| crystal | space group | method | remark | formation energy [eV/atom] | experiment |
|---|---|---|---|---|---|
| Pt$_3$ZrO | Pm-3m, #221 | r2SCAN+rVV10 | - | -0.16 | - |
| SrTaBiO6 | P312 | DFT-LDA | doubtful: it includes the strain energy of another functional's geometry | -2.46 | - |
| CrPt$_6$P | P4/mmm, #123 | r²SCAN | - | -0.10 | - |
| ScRh | P4/mmm, #123 | BLYP | - | -1.10 | ScRh (Pm-3m): formation enthalpy -189 kJ/mol |